Relaxed structures from a DFT study of interstitial Pd in BaTiO3 (P4mm)

They can include metastable forms and reference structures, such as a clean host or a free molecule. Learned potentials proposed many of the starting structures, and made any amorphous part.

A periodic cell (Ba12O36PdTi12, charge +2), relaxed in r2SCAN with forces of up to 0.13 eV/Å left:
61
Lattice="-3.972 -7.944 -4.1134 3.972 -7.944 4.1134 -7.944 3.972 4.1134" pbc="T T T"
Ti -6.026 -5.899 -2.185
O -1.987 -11.895 -2.037
O -3.954 -9.951 -2.009
O -5.973 -7.946 -1.993
Pd -3.966 -7.945 -2.042
O -1.958 -7.942 -1.984
O -7.924 -5.97 -2.024
O -3.972 -5.939 -1.977
O -2 -3.989 -2.028
Ba -3.96 -11.87 -0.016
Ba -0.045 -7.937 -0.013
Ba -7.957 -3.978 -0.036
Ba -3.976 -4.015 -0.003
O -1.974 -13.906 0.107
O -5.916 -9.895 0.119
O -9.928 -5.951 0.085
O -5.938 -2.012 0.126
O -1.972 -1.985 0.1
O -1.986 -9.928 0.183
O -5.954 -5.963 0.177
O -1.983 -5.954 0.173
Ba -3.95 -7.919 0.578
Ti -5.965 -9.933 1.947
Ti -9.872 -6.029 1.91
Ti -2.05 -2.045 1.935
Ti -9.879 -1.937 1.93
O -5.919 -11.926 2.034
Ti -1.949 -9.958 2.013
O 1.926 -7.938 1.997
Ti -5.992 -5.913 2.011
Ti -1.938 -5.93 2.013
Ti -5.966 -1.99 1.955
O -1.976 -11.943 2.13
O 0.013 -9.975 2.122
O -7.967 -5.95 2.109
O 0.022 -5.914 2.099
O -5.981 -3.957 2.137
O -1.961 -3.946 2.121
O -7.958 -1.976 2.084
O -3.952 -1.994 2.096
O -5.933 -0.001 2.08
O -3.962 -9.961 2.181
O -5.988 -7.949 2.18
O -1.919 -7.943 2.192
O -3.961 -5.907 2.193
Ba -3.976 -3.966 4.048
Ba -7.966 -7.974 4.066
Ba 0.032 -7.956 4.07
Ba -3.959 -7.945 4.123
Ba -7.956 0.024 4.054
Ba -3.937 -0.003 4.081
O -5.99 -9.96 4.226
O -6.009 -5.973 4.195
O -1.932 -5.953 4.189
O -5.983 -1.949 4.17
Ti -6.014 -5.992 6.012
Ti -1.964 -6 6.012
Ti -6.002 -1.97 5.992
O -3.969 -6.015 6.108
O -3.987 -1.954 6.129
Ba -3.999 -3.994 7.671

A periodic cell (Ba12O36PdTi12, charge +4, atomic moments summing to 1.8 μB), relaxed in r2SCAN with forces of up to 0.23 eV/Å left:
61
Lattice="-3.972 -7.944 -4.1134 3.972 -7.944 4.1134 -7.944 3.972 4.1134" pbc="T T T"
Ti -6.084 -5.854 -2.138
O -1.995 -11.906 -2.029
O -3.952 -9.88 -1.985
O -5.91 -7.948 -1.965
Pd -3.964 -7.944 -2.033
O -2.015 -7.938 -1.984
O -7.94 -5.971 -2.011
O -3.972 -6.01 -1.971
O -2.009 -3.984 -2.02
Ba -3.963 -11.884 -0.014
Ba -0.029 -7.939 -0.021
Ba -7.965 -3.965 -0.032
Ba -3.976 -4.002 -0.008
O -5.916 -9.892 0.086
O -5.945 -5.972 0.136
O -1.988 -5.96 0.145
O -9.95 -5.939 0.124
O -5.937 -2.006 0.116
O -1.958 -1.966 0.143
O -1.964 -13.926 0.16
O -1.993 -9.922 0.158
Ba -3.949 -7.926 0.609
Ti -5.971 -9.935 1.936
Ti -9.813 -6.069 1.943
Ti -5.96 -1.979 1.944
Ti -1.944 -9.945 2.009
Ti -5.955 -5.901 2.003
Ti -1.912 -5.948 2.001
Ti -2.098 -2.094 1.966
Ti -9.819 -1.88 1.962
O -1.969 -11.934 2.132
O 0.012 -9.972 2.108
O -7.958 -5.949 2.101
O 0.022 -5.921 2.091
O -5.979 -3.963 2.111
O -1.951 -3.955 2.115
O -7.955 -1.979 2.089
O -3.961 -1.991 2.096
O -5.939 -0.001 2.077
O -3.966 -9.969 2.175
O -5.997 -7.958 2.168
O -1.912 -7.942 2.183
O -3.973 -5.903 2.177
Ba -3.982 -3.978 4.048
Ba -7.957 -7.981 4.067
Ba 0.031 -7.953 4.065
Ba -3.958 -7.939 4.114
Ba -7.945 0.035 4.059
Ba -3.953 -0.008 4.088
O -6.01 -5.977 4.175
O -1.936 -5.958 4.177
O -5.985 -1.955 4.163
O -6 -9.966 4.255
Ti -6.02 -5.969 5.986
Ti -1.995 -6.001 5.994
Ti -5.996 -1.982 5.973
O -3.973 -6.014 6.105
O -6.018 -3.976 6.102
O -1.951 -3.977 6.135
O -3.987 -1.957 6.121
Ba -3.999 -3.991 7.658

A periodic cell (Ba12O36PdTi12), relaxed in r2SCAN with forces of up to 0.16 eV/Å left:
61
Lattice="-3.972 -7.944 -4.1134 3.972 -7.944 4.1134 -7.944 3.972 4.1134" pbc="T T T"
Ti -5.956 -5.891 -2.162
Pd -3.973 -7.504 -2.07
O -7.942 -5.941 -2.024
O -3.954 -5.52 -2.034
Ba -3.942 -11.881 -0.034
Ba -7.93 -7.926 -0.028
Ba -7.945 -3.957 -0.034
Ba -3.948 -3.945 0.032
O -1.965 -13.896 0.11
O -5.916 -9.906 0.103
O -5.912 -5.974 0.108
O -1.982 -5.959 0.11
O -9.932 -5.942 0.077
O -5.926 -1.992 0.107
O -1.952 -1.971 0.103
O -1.965 -9.929 0.153
Ba -3.923 -7.983 0.491
Ti -5.952 -9.923 1.948
Ti -9.944 -5.908 1.92
Ti -1.929 -9.963 2.004
Ti -6.007 -5.909 1.966
Ti -1.96 -5.896 1.984
Ti -5.942 -1.954 1.959
Ti -9.9 -1.929 1.953
Ti -1.982 -1.926 1.953
O -2.053 -11.883 2.125
O 0.031 -9.99 2.099
O -9.903 -7.965 2.074
O -5.959 -7.975 2.145
O -7.908 -6.001 2.065
O 0.036 -5.937 2.075
O -9.721 -4.045 2.112
O -5.969 -3.991 2.1
O -1.963 -3.986 2.103
O 0.034 -2.073 2.102
O -7.915 -1.962 2.087
O -3.974 -2.038 2.102
O -2.173 -0.056 2.094
O -9.827 0.039 2.082
O -5.912 0.003 2.074
O -3.98 -9.952 2.165
O -1.915 -7.963 2.161
O -3.927 -5.939 2.154
Ba -7.949 -7.941 4.022
Ba -3.961 -3.963 4.032
Ba -3.944 -7.945 4.104
Ba 0.043 -7.942 4.05
Ba -7.948 -3.956 4.095
Ba -7.939 0.037 4.065
O -5.972 -9.952 4.227
O -5.976 -5.971 4.162
O -1.916 -5.957 4.165
O -5.96 -1.96 4.163
Ti -5.97 -5.989 5.996
Ti -1.921 -5.97 6.001
Ti -5.984 -1.926 6.004
O -3.937 -5.997 6.088
O -5.989 -3.993 6.119
O -1.947 -3.984 6.142
O -3.968 -1.98 6.134
Ba -3.985 -4.03 7.712

A periodic cell (Ba12O36PdTi12, charge +1, atomic moments summing to 1 μB), relaxed in r2SCAN:
61
Lattice="-3.972 -7.944 -4.1134 3.972 -7.944 4.1134 -7.944 3.972 4.1134" pbc="T T T"
Ti -5.966 -5.904 -2.179
Pd -3.962 -7.935 -2.072
O -7.926 -5.929 -2.032
O -3.956 -5.805 -1.994
Ba -3.938 -11.87 -0.022
Ba -7.917 -7.918 -0.036
Ba -0.016 -7.913 -0.018
Ba -7.943 -3.953 -0.046
Ba -3.957 -3.976 -0.009
O -1.95 -13.899 0.106
O -5.897 -9.877 0.091
O -5.931 -5.955 0.147
O -9.922 -5.931 0.083
O -1.97 -5.942 0.149
O -5.925 -1.994 0.108
O -1.955 -1.964 0.099
O -1.974 -9.909 0.156
Ba -3.928 -7.894 0.532
Ti -5.947 -9.902 1.926
Ti -9.908 -5.96 1.911
Ti -5.951 -1.954 1.947
Ti -2.011 -1.979 1.937
Ti -9.893 -1.941 1.932
O -5.909 -11.913 2.015
Ti -1.932 -9.938 1.995
Ti -6.007 -5.888 1.991
Ti -1.945 -5.883 2.001
O -1.99 -11.918 2.114
O 0.028 -9.969 2.101
O -9.887 -7.937 2.074
O -7.934 -5.969 2.093
O 0.041 -5.906 2.087
O -9.769 -3.971 2.111
O -5.975 -3.959 2.115
O -1.974 -3.955 2.111
O 0.036 -2.122 2.084
O -3.954 -2.012 2.089
O -7.927 -1.94 2.075
O -9.898 0.008 2.079
O -5.909 0.013 2.069
O -2.118 0.002 2.098
O -3.958 -9.94 2.157
O -5.963 -7.952 2.157
O -1.912 -7.947 2.173
O -3.938 -5.903 2.176
Ba -3.966 -3.947 4.034
Ba -7.943 0.043 4.042
Ba -7.945 -7.955 4.055
Ba -3.95 -7.931 4.113
Ba 0.045 -7.936 4.053
O -5.978 -9.949 4.222
O -5.986 -5.962 4.172
O -1.917 -5.945 4.172
O -5.966 -1.939 4.16
Ti -5.984 -5.972 5.996
Ti -1.927 -5.967 5.999
Ti -5.988 -1.922 5.988
O -3.951 -5.995 6.098
O -5.997 -3.972 6.107
O -3.961 -1.949 6.11
Ba -3.978 -3.972 7.666

A periodic cell (Ba12O36PdTi12, charge +3, atomic moments summing to 0.9 μB), relaxed in r2SCAN with forces of up to 0.22 eV/Å left:
61
Lattice="-3.972 -7.944 -4.1134 3.972 -7.944 4.1134 -7.944 3.972 4.1134" pbc="T T T"
Ti -6.029 -5.851 -2.17
O -1.987 -11.913 -2.037
O -3.95 -9.958 -2.004
O -5.888 -7.944 -1.978
Pd -3.963 -7.946 -2.042
O -2.036 -7.944 -1.991
O -7.913 -5.977 -2.019
O -3.972 -5.936 -1.965
O -2.004 -3.975 -2.021
Ba -3.964 -11.872 -0.015
Ba -0.033 -7.938 -0.023
Ba -7.957 -3.972 -0.036
Ba -3.982 -4.014 -0.003
O -1.972 -13.92 0.126
O -5.92 -9.882 0.099
O -9.927 -5.941 0.099
O -5.938 -2.007 0.125
O -1.97 -1.968 0.12
O -1.983 -9.916 0.175
O -5.961 -5.975 0.165
O -1.982 -5.967 0.163
Ba -3.96 -7.918 0.6
Ti -5.971 -9.931 1.938
Ti -9.864 -6.075 1.921
Ti -2.055 -2.097 1.945
Ti -9.872 -1.879 1.946
O -5.913 -11.919 2.024
Ti -1.95 -9.942 2.01
Ti -5.987 -5.911 2.014
Ti -1.928 -5.948 2.008
Ti -5.966 -1.986 1.954
O -1.974 -11.926 2.127
O 0.016 -9.968 2.118
O -7.978 -5.943 2.111
O 0.023 -5.922 2.095
O -5.98 -3.961 2.123
O -1.959 -3.962 2.113
O -7.968 -1.984 2.088
O -3.946 -1.987 2.098
O -5.933 -0.002 2.081
O -3.962 -9.959 2.178
O -5.997 -7.954 2.18
O -1.918 -7.942 2.191
O -3.969 -5.909 2.188
Ba -3.978 -3.973 4.049
Ba -7.96 -7.978 4.066
Ba 0.03 -7.954 4.073
Ba -3.965 -7.942 4.127
Ba -7.949 0.029 4.05
Ba -3.947 -0.004 4.084
O -5.992 -9.97 4.243
O -6.011 -5.973 4.187
O -1.931 -5.957 4.185
O -5.984 -1.955 4.166
Ti -6.02 -5.973 5.999
Ti -1.97 -5.999 6.007
Ti -6.001 -1.984 5.982
O -3.963 -6.013 6.106
O -6.017 -3.972 6.106
O -3.987 -1.958 6.124
Ba -3.994 -3.993 7.654

A periodic cell (Ba12O36PdTi12), relaxed in r2SCAN with forces of up to 0.19 eV/Å left:
61
Lattice="-3.972 -7.944 -4.1134 3.972 -7.944 4.1134 -7.944 3.972 4.1134" pbc="T T T"
Ti -5.911 -6.048 -2.148
O -4.015 -9.823 -2.001
O -1.984 -7.964 -2.03
O -7.946 -6.016 -1.976
O -3.97 -6.024 -2.029
Ba -3.94 -4.036 -0.056
Ba 0.01 -11.954 0.013
Ba -3.957 -7.994 -0.015
Ba -7.921 -4.03 -0.001
O -1.99 -13.926 0.101
O -1.985 -9.984 0.121
O -5.932 -6.017 0.086
O -1.963 -5.985 0.087
O -5.91 -2.027 0.06
O -1.96 -2.045 0.09
O -5.951 -9.972 0.152
Ba -3.992 -11.907 0.485
Ti -9.876 -6.053 1.943
Ti -5.935 -6.002 1.939
Ti -1.933 -6.003 1.94
Ti -9.936 -2.106 1.896
Ti -5.873 -2.066 1.899
Ti -1.922 -2.064 1.93
Ti -5.989 -9.93 2.003
Ti -1.946 -9.926 1.988
Pd 0.374 -4.191 2.039
O -7.96 -2.065 1.996
O -5.932 -0.04 2.027
O 0.018 -9.924 2.077
O -6 -7.986 2.113
O -2.036 -8.009 2.093
O -9.531 -7.946 2.079
O -0.057 -6.275 2.076
O -3.99 -6.024 2.089
O -7.901 -5.901 2.071
O -5.911 -3.988 2.068
O -2.113 -3.984 2.096
O -3.98 -2.003 2.076
O -2.003 -0.019 2.087
O -5.974 -11.988 2.161
O -1.947 -11.95 2.151
O -3.987 -9.94 2.169
Ba -7.99 -0.048 3.586
Ba -3.961 -7.978 4.037
Ba -7.937 -3.999 4.032
Ba -3.946 -0.051 4.039
Ba 0.033 -7.989 4.103
Ba -3.942 -4.019 4.065
Ba -7.934 3.887 4.074
O -5.988 -9.984 4.175
O -5.969 -5.964 4.162
O -1.938 -5.974 4.199
O -5.948 -2.031 4.211
O -5.978 1.908 4.216
Ti -5.982 -5.984 5.994
Ti -1.973 -6.005 6.05
O -6.011 -7.957 6.114
O -3.971 -5.978 6.116
Ti -5.884 -2.102 6.054
O -5.914 -4.03 6.202
O -3.956 -2.109 6.218

A periodic cell (Ba26O78PdTi26, charge +2), relaxed in r2SCAN:
131
Lattice="11.9159 3.972 0 0 11.9159 -4.1134 3.972 0 12.3402" pbc="T T T"
Ti 2.054 9.865 -2.162
Ti 9.937 9.916 -2.158
Ti 9.86 13.828 -2.175
Ti 5.979 9.942 -2.143
O 1.98 7.965 -1.993
O 5.949 7.962 -1.992
O 3.952 9.943 -1.995
O 11.916 9.945 -1.998
O 7.942 9.953 -2.001
O 2.008 11.922 -1.967
O 5.948 11.929 -1.991
O 9.932 11.935 -1.999
O 7.955 13.9 -2.008
O 11.91 13.883 -1.972
Ba 3.983 3.985 -0.045
Ba 7.945 3.972 -0.05
Ba 3.976 7.943 -0.014
Ba 11.916 7.938 -0.047
Ba 7.924 7.957 -0.04
Ba 3.955 11.915 0.01
Ba 7.931 11.912 -0.012
Ba 11.911 11.936 0.004
O 1.98 1.982 0.118
O 5.954 1.982 0.122
O 1.981 5.954 0.12
O 5.963 5.952 0.113
O 9.938 5.951 0.102
O 5.95 9.93 0.115
O 9.932 9.93 0.117
O 1.976 9.932 0.179
O 9.929 13.904 0.176
Ti 2.048 2.059 1.942
Ti 9.853 6.025 1.931
Ti 5.951 1.984 1.957
Ti 5.923 5.948 1.953
Ti 1.966 5.968 1.954
Ti 2.022 9.882 2.02
Ti 5.969 9.916 1.959
Ti 9.926 9.943 1.951
Ti 9.884 13.867 2.016
O 3.961 1.988 2.111
O 1.985 3.955 2.113
O 5.967 3.961 2.11
O 9.907 3.972 2.134
Pd 11.915 3.975 2.088
O 3.978 5.933 2.101
O 7.963 5.945 2.101
O 11.917 5.983 2.134
O 1.998 7.911 2.124
O 5.966 7.922 2.098
O 9.933 7.923 2.105
O 3.981 9.899 2.127
O 7.95 9.91 2.096
O 11.918 9.909 2.108
O 5.952 11.909 2.104
O 9.916 11.886 2.127
O 7.933 13.88 2.124
O 11.909 13.849 2.195
O 13.942 15.884 2.202
Ba 3.983 11.91 4.041
Ba 3.982 3.974 4.099
Ba 7.96 3.972 4.117
Ba 3.984 7.914 4.085
Ba 7.951 7.929 4.079
Ba 11.91 7.924 4.12
Ba 7.938 11.896 4.085
Ba 11.897 11.887 4.089
O 5.959 1.988 4.23
O 5.969 5.953 4.226
O 5.984 9.898 4.182
O 9.926 9.912 4.233
O 13.901 9.914 4.23
O 9.907 13.88 4.24
O 13.893 13.854 4.2
O 1.981 1.987 4.292
O 9.934 5.953 4.293
Ba 11.914 3.974 4.716
Ti 5.993 9.874 6.008
Ti 13.864 13.843 6.02
Ti 5.962 1.983 6.072
Ti 5.95 5.942 6.064
Ti 9.883 6.009 6.132
Ti 13.937 6.007 6.132
O 3.976 9.878 6.13
Ti 9.928 9.935 6.066
Ti 13.897 9.921 6.063
O 6.005 11.926 6.128
Ti 9.913 13.895 6.068
O 3.985 2.006 6.242
O 5.968 3.983 6.217
O 3.978 5.973 6.218
O 7.933 5.977 6.246
O 5.972 7.948 6.208
O 13.918 7.966 6.244
O 7.94 9.921 6.211
O 11.912 9.926 6.224
O 9.915 11.912 6.228
O 13.886 11.911 6.217
O 11.914 13.885 6.209
O 9.885 3.963 6.314
O 11.913 6.006 6.313
O 9.911 7.958 6.25
Ba 3.972 11.912 7.67
Ba 3.985 3.996 8.199
Ba 7.945 3.989 8.204
Ba 3.974 7.952 8.178
Ba 7.942 7.951 8.206
Ba 11.897 7.969 8.207
Ba 7.93 11.912 8.181
Ba 11.895 11.901 8.184
O 5.982 2.013 8.301
Ba 11.898 3.973 8.27
O 13.898 6.005 8.318
O 5.946 9.941 8.349
O 13.906 13.905 8.337
O 5.954 5.978 8.354
O 9.909 5.984 8.361
O 9.916 9.943 8.36
O 13.903 9.947 8.353
Ti 5.988 2.012 10.12
Ti 13.862 5.995 10.137
O 13.855 3.979 10.24
Ti 5.95 5.944 10.185
Ti 9.907 5.974 10.194
O 3.98 2.043 10.25
O 7.943 2.005 10.333
O 5.969 3.988 10.325
O 9.936 3.977 10.335
O 7.94 5.976 10.348
O 11.918 5.986 10.323
O 13.891 7.965 10.332

A periodic cell (Ba26O78PdTi26, charge +4, atomic moments summing to 1.7 μB), relaxed in r2SCAN:
131
Lattice="11.9159 3.972 0 0 11.9159 -4.1134 3.972 0 12.3402" pbc="T T T"
Ti 2.113 9.861 -2.15
Ti 6.009 9.948 -2.158
Ti 9.952 9.916 -2.169
Ti 9.821 13.822 -2.166
O 1.982 7.971 -1.997
O 5.96 7.96 -2.007
O 3.97 9.945 -2.003
O 11.925 9.94 -2.008
O 7.951 9.955 -2.013
O 2.01 11.926 -1.964
O 5.957 11.931 -2.005
O 9.948 11.94 -2.002
O 7.951 13.902 -2.017
O 11.915 13.954 -1.964
Ba 3.989 3.989 -0.064
Ba 7.95 3.976 -0.064
Ba 11.921 7.941 -0.056
Ba 7.93 7.956 -0.055
Ba 3.988 7.937 -0.024
Ba 3.972 11.913 0.006
Ba 7.935 11.904 -0.017
Ba 11.918 11.921 -0.006
O 1.977 1.981 0.126
O 5.96 1.982 0.11
O 9.955 5.948 0.113
O 1.988 5.95 0.111
O 5.966 5.951 0.098
O 5.959 9.93 0.102
O 9.937 9.926 0.107
O 1.973 9.934 0.155
O 9.941 13.903 0.152
Ti 5.96 1.985 1.941
Ti 2.104 2.065 1.947
Ti 5.909 5.943 1.933
Ti 1.969 5.967 1.94
Ti 9.81 6.031 1.938
Ti 5.98 9.906 1.941
Ti 9.933 9.942 1.937
Ti 2.032 9.876 2.003
Ti 9.897 13.866 2
O 3.975 1.987 2.102
O 1.981 3.951 2.107
O 5.97 3.962 2.094
O 9.914 3.971 2.135
Pd 11.92 3.976 2.085
O 3.98 5.934 2.086
O 7.956 5.947 2.09
O 11.924 5.913 2.135
O 2.001 7.917 2.106
O 5.966 7.928 2.082
O 9.944 7.92 2.1
O 3.979 9.907 2.105
O 7.952 9.912 2.082
O 11.921 9.916 2.093
O 5.955 11.918 2.091
O 9.916 11.892 2.109
O 7.939 13.89 2.104
O 11.91 13.852 2.182
Ba 3.986 11.913 4.022
Ba 3.994 3.984 4.087
Ba 7.961 3.976 4.107
Ba 3.987 7.918 4.064
Ba 7.948 7.939 4.063
Ba 11.917 7.94 4.102
Ba 7.941 11.9 4.067
Ba 11.9 11.89 4.072
O 5.966 1.993 4.22
O 5.972 5.959 4.213
O 5.985 9.901 4.168
O 9.928 9.916 4.222
O 13.908 9.92 4.219
O 9.912 13.881 4.226
O 13.897 13.855 4.184
O 1.979 1.995 4.271
O 9.944 5.96 4.268
Ba 11.921 3.978 4.72
Ti 5.96 5.948 6.046
Ti 5.986 9.884 5.987
Ti 13.903 9.93 6.048
Ti 13.866 13.854 6
Ti 5.976 1.979 6.055
Ti 9.9 6.016 6.116
Ti 13.953 6.01 6.118
O 3.983 9.874 6.119
Ti 9.928 9.945 6.05
O 6.012 11.92 6.116
Ti 9.914 13.905 6.053
O 3.985 2.018 6.222
O 5.972 3.99 6.205
O 3.983 5.98 6.207
O 7.938 5.984 6.225
O 5.978 7.95 6.198
O 9.911 7.96 6.234
O 13.922 7.971 6.231
O 7.942 9.919 6.202
O 11.916 9.924 6.208
O 9.92 11.909 6.215
O 13.893 11.91 6.207
O 11.922 13.877 6.199
O 2.03 0.009 6.303
O 9.883 3.969 6.298
O 11.907 6.021 6.299
Ba 3.976 11.914 7.654
Ba 3.992 4.001 8.194
Ba 7.952 3.994 8.197
Ba 3.983 7.951 8.18
Ba 7.949 7.952 8.202
Ba 11.904 7.973 8.203
Ba 7.936 11.912 8.174
Ba 11.901 11.899 8.174
O 5.987 2.014 8.288
Ba 11.901 3.979 8.264
O 5.962 5.981 8.344
O 9.915 5.986 8.345
O 13.902 6.007 8.302
O 9.924 9.945 8.349
O 13.911 9.952 8.345
O 5.94 9.946 8.364
O 13.923 13.906 8.35
Ti 5.988 2.015 10.102
Ti 13.868 6.003 10.119
O 3.986 2.039 10.237
O 13.861 3.969 10.227
Ti 5.959 5.942 10.171
Ti 9.914 5.984 10.178
O 7.948 1.998 10.322
O 5.978 3.985 10.313
O 9.943 3.971 10.32
O 7.949 5.975 10.333
O 11.929 5.979 10.314
O 13.899 7.961 10.32

A periodic cell (Ba26O78PdTi26), relaxed in r2SCAN with forces of up to 0.10 eV/Å left:
131
Lattice="11.9159 3.972 0 0 11.9159 -4.1134 3.972 0 12.3402" pbc="T T T"
Ti 1.974 9.977 -2.169
Ti 5.922 9.954 -2.158
Ti 9.905 9.984 -2.172
Ti 9.907 13.947 -2.174
O 1.988 7.935 -2.007
O 5.974 7.933 -2.007
O 3.993 9.876 -2.013
O 7.952 9.94 -2.016
O 11.923 9.943 -2.026
O 2.181 11.853 -1.999
O 5.93 11.908 -2.012
O 9.929 11.906 -2.012
O 7.921 13.847 -2.017
O 11.914 13.871 -1.98
Ba 7.937 7.959 -0.052
Ba 11.911 7.968 -0.095
Ba 3.979 3.989 -0.046
Ba 7.949 3.983 -0.046
Ba 3.97 7.951 -0.031
Ba 3.961 11.921 -0.006
Ba 7.935 11.924 -0.037
Ba 11.909 11.937 -0.019
O 1.986 1.999 0.117
O 5.951 1.991 0.102
O 1.985 5.967 0.102
O 5.966 5.962 0.095
O 9.927 5.966 0.108
O 5.95 9.94 0.104
O 9.928 9.945 0.101
O 1.979 9.925 0.167
O 9.916 13.896 0.172
Ti 5.952 1.998 1.949
Ti 1.99 5.943 1.944
Ti 5.959 5.963 1.94
Ti 9.896 6.032 1.944
Ti 9.93 9.92 1.94
Ti 2.013 2.063 1.952
Ti 2.031 9.871 2.014
Ti 5.986 9.919 1.952
Ti 9.88 13.854 2.017
O 3.991 2.022 2.111
O 9.735 3.907 2.11
O 2.097 4.037 2.108
O 5.975 3.982 2.096
Pd 11.919 4.487 2.071
O 3.998 5.99 2.093
O 7.927 5.99 2.105
O 11.911 6.453 2.068
O 1.994 7.935 2.123
O 5.966 7.965 2.089
O 9.816 8.009 2.101
O 3.966 9.923 2.125
O 11.912 9.913 2.096
O 7.917 9.974 2.09
O 5.935 11.938 2.105
O 9.906 11.911 2.132
O 11.897 13.852 2.193
Ba 3.969 11.922 4.045
Ba 3.984 3.986 4.092
Ba 7.943 3.976 4.105
Ba 3.983 7.925 4.081
Ba 7.944 7.94 4.081
Ba 7.93 11.914 4.092
Ba 11.896 11.896 4.082
O 1.963 1.992 4.244
O 5.957 1.998 4.228
O 5.959 5.965 4.23
O 9.946 5.958 4.246
Ba 11.912 7.979 4.152
O 5.978 9.913 4.183
O 9.92 9.934 4.24
O 13.902 9.938 4.236
O 9.902 13.89 4.234
O 13.886 13.866 4.191
Ba 11.907 3.889 4.611
Ti 5.984 9.894 6.015
Ti 13.857 13.867 6.018
Ti 5.947 1.981 6.072
Ti 5.949 5.953 6.072
Ti 9.898 5.991 6.098
Ti 13.91 5.989 6.097
O 3.969 9.871 6.123
Ti 13.898 9.941 6.075
Ti 9.924 9.952 6.081
O 5.988 11.912 6.14
Ti 9.905 13.914 6.073
O 3.968 2.016 6.222
O 7.922 1.981 6.24
O 5.956 3.997 6.223
O 3.977 5.979 6.223
O 7.945 5.977 6.225
O 9.92 7.949 6.234
O 5.97 7.954 6.21
O 13.906 7.964 6.229
O 7.936 9.923 6.211
O 11.909 9.941 6.228
O 9.916 11.912 6.226
O 13.883 11.915 6.216
O 11.908 13.884 6.199
O 9.893 3.977 6.289
O 13.922 3.986 6.284
O 11.915 5.983 6.273
Ba 3.963 11.863 7.73
Ba 3.969 4.003 8.197
Ba 7.939 3.995 8.199
Ba 11.898 3.983 8.245
Ba 3.967 7.969 8.191
Ba 7.933 7.964 8.205
Ba 11.9 7.969 8.201
Ba 7.921 11.929 8.183
Ba 11.899 11.927 8.196
O 5.964 2.013 8.304
O 5.959 5.977 8.333
O 9.917 5.975 8.342
O 13.896 5.993 8.312
O 5.939 9.939 8.329
O 9.92 9.939 8.334
O 13.9 9.949 8.325
O 13.905 13.907 8.322
Ti 5.969 2.034 10.134
Ti 13.865 6.015 10.14
O 13.861 3.953 10.248
Ti 5.938 6.01 10.178
Ti 9.906 5.99 10.181
O 3.977 2.013 10.263
O 7.939 1.997 10.326
O 5.966 3.967 10.317
O 9.934 3.963 10.325
O 7.952 5.962 10.331
O 11.926 5.961 10.317
O 13.896 7.938 10.317

A periodic cell (Ba26O78PdTi26, charge +1, atomic moments summing to 1 μB), relaxed in r2SCAN:
131
Lattice="11.9159 3.972 0 0 11.9159 -4.1134 3.972 0 12.3402" pbc="T T T"
Ti 2.01 9.914 -2.16
Ti 5.95 9.947 -2.15
Ti 9.921 9.958 -2.16
Ti 9.887 13.883 -2.167
O 2.015 7.948 -1.999
O 5.959 7.953 -1.999
O 3.972 9.911 -1.999
O 7.939 9.944 -2.007
O 11.917 9.952 -2.008
O 2.136 11.925 -1.98
O 5.935 11.926 -2.002
O 9.901 11.92 -2.001
O 11.919 13.754 -1.987
O 7.941 13.874 -2.01
Ba 3.984 3.984 -0.038
Ba 7.949 3.978 -0.046
Ba 3.977 7.949 -0.02
Ba 11.916 7.947 -0.046
Ba 7.935 7.958 -0.039
Ba 3.964 11.925 0.004
Ba 7.928 11.919 -0.022
Ba 11.914 11.924 0.002
O 1.975 1.984 0.119
O 5.956 1.99 0.109
O 1.987 5.957 0.11
O 5.965 5.96 0.103
O 9.946 5.95 0.104
O 5.954 9.937 0.108
O 9.931 9.935 0.108
O 1.972 9.941 0.16
O 9.935 13.913 0.155
Ti 2.017 2.028 1.948
Ti 1.983 5.954 1.949
Ti 5.953 5.959 1.946
Ti 9.894 5.997 1.933
Ti 9.928 9.93 1.945
Ti 5.951 1.992 1.952
Ti 2.022 9.894 2.003
Ti 5.973 9.921 1.951
Ti 9.892 13.879 2
O 3.977 2.024 2.106
O 2.015 3.978 2.109
O 5.982 3.98 2.104
O 9.78 3.975 2.122
Pd 11.914 3.973 2.06
O 3.984 5.955 2.097
O 7.95 5.988 2.098
O 11.916 6.109 2.124
O 1.997 7.925 2.115
O 5.961 7.945 2.094
O 9.905 7.947 2.102
O 3.98 9.915 2.117
O 7.946 9.932 2.095
O 11.918 9.915 2.105
O 5.951 11.922 2.104
O 9.917 11.901 2.117
O 11.906 13.863 2.18
Ba 3.977 11.922 4.035
Ba 3.983 3.981 4.086
Ba 7.95 3.981 4.109
Ba 3.985 7.926 4.076
Ba 7.952 7.935 4.07
Ba 11.914 7.941 4.109
Ba 7.937 11.911 4.079
Ba 11.899 11.893 4.078
O 5.958 1.999 4.226
O 5.966 5.965 4.228
O 5.983 9.909 4.179
O 9.926 9.925 4.232
O 13.903 9.929 4.229
O 9.911 13.887 4.236
O 13.89 13.86 4.192
O 1.978 1.993 4.279
O 9.938 5.958 4.284
Ba 11.914 3.987 4.672
Ti 5.992 9.894 6.005
Ti 13.865 13.866 6.012
Ti 5.961 1.993 6.069
Ti 5.943 5.959 6.067
Ti 9.88 6.02 6.126
Ti 13.929 6.024 6.124
O 3.974 9.885 6.125
Ti 13.895 9.942 6.065
Ti 9.928 9.951 6.07
O 6.004 11.923 6.123
Ti 9.915 13.908 6.068
O 3.983 2.015 6.238
O 7.935 1.977 6.229
O 5.966 3.993 6.219
O 3.977 5.982 6.215
O 7.939 5.983 6.24
O 5.972 7.955 6.209
O 9.916 7.963 6.242
O 13.918 7.972 6.236
O 7.94 9.927 6.207
O 11.912 9.935 6.22
O 9.917 11.919 6.223
O 13.887 11.918 6.216
O 11.914 13.889 6.205
O 9.891 3.97 6.303
O 13.936 3.971 6.302
O 11.921 6.011 6.304
Ba 3.973 11.922 7.676
Ba 3.981 4.013 8.2
Ba 7.95 3.998 8.201
Ba 3.971 7.971 8.182
Ba 7.935 7.969 8.208
Ba 11.897 7.983 8.206
Ba 7.927 11.921 8.184
Ba 11.898 11.917 8.193
O 5.981 2.022 8.299
Ba 11.9 3.984 8.258
O 5.956 5.983 8.345
O 13.899 6.011 8.31
O 9.917 9.947 8.346
O 5.943 9.953 8.348
O 13.902 9.955 8.343
O 13.911 13.917 8.342
O 9.913 5.987 8.351
Ti 5.987 2.034 10.122
Ti 13.861 6.02 10.132
O 3.98 2.046 10.243
O 13.857 3.972 10.236
Ti 5.946 5.982 10.184
Ti 9.905 5.982 10.191
O 7.943 2.007 10.329
O 5.97 3.984 10.323
O 9.94 3.979 10.33
O 7.948 5.967 10.339
O 11.923 5.98 10.32
O 13.893 7.958 10.328
